Simulation summary

Meep, on r2SCAN gives Ir2LiSn3 (space group P6_3/mmc) a contrast for dense lines and spaces on the mask of 93.5 % and a mask's best-focus shift between two pitches of 7.7 nm.
r2SCAN predicts that the (010) surface plane of BeTe3Zn2 (space group Imm2) has a surface formation energy of 0.34 J/m².
LDA predicts that As7Mg2NaSi4 (space group P2_1) has a V/N of 22.8 Å³ per atom.
r2SCAN gives BeIr4Si2 (space group Pnma) a K_0 of 273 GPa.
an independent-particle absorption spectrum with spin-orbit coupling (r2SCAN, with HSE06's shift) gives Rb2Te2 (space group Pbam) (gap: HSE06, wavelength: 589, thickness: 500) a calculated energy of the absorption threshold above the fundamental gap, including spin–orbit interaction of 0.31 eV, a refractive index at 589 nm including spin-orbit coupling of 2.26 and a birefringence Δn at 589 nm including spin-orbit coupling of 0.392.
r2SCAN+rVV10 predicts that AsInTeZn (space group R3m) has a K_0 of 56 GPa.
HSE06 predicts that O15Sr5Ta4 (space group P-3m1) has a calculated minimum direct band gap of 4.48 eV and a calculated energy gap including spin-orbit interaction of 4.35 eV. As measured, O15Sr5Ta4 (P-3m1) has a band gap of 4.75 eV (powder) and a band gap of 4.75 eV (hexagonal, powder).
r2SCAN+rVV10 gives AsLaSb9 (space group P4/nmm) a middle principal plasma frequency normalised by the highest of 1, a solar absorption efficiency of a flat surface of 12 %, a daylight transmittance at a film thickness of 10 nm of 21 %, a plasmonic FOM (−Re ε/Im ε) at 532 nm of 3.44, a 532 nm reflectivity of 90 % and a reflectance difference between polarizations at 532 nm of 1 points.
r2SCAN gives O6SrV2 (space group C2/m) a K_0 of 26 GPa.
r2SCAN+U predicts that the (110) surface of Cu2Si2O5 (space group I4/mmm) has an ionisation energy of 6.05 eV.
r2SCAN, from the optical spectrum predicts that Sr2IrO4 (space group I41/acd) has a conduction-electron plasma energy of 2.35 eV.
r2SCAN+rVV10 gives As8MgSn (space group C222_1) a ΔE_f of -0.11 eV atom⁻¹.
r2SCAN+U predicts that MnFe3O5 (space group Cmcm) (remark: the magnetic order is undecided) has a total magnetic moment per atom of 0.00 μB per atom.
r2SCAN+rVV10 gives Ag3NaO6Si2 (space group Pca2_1) a total magnetic moment per atom of 0.00 μB per atom.
r2SCAN predicts that Al4Cu12Ge3S20Si (space group P1) has a ΔE_f of -0.65 eV atom⁻¹.
r2SCAN predicts that Zn2SeS (space group P-4m2) has a ΔE_f of -0.91 eV atom⁻¹.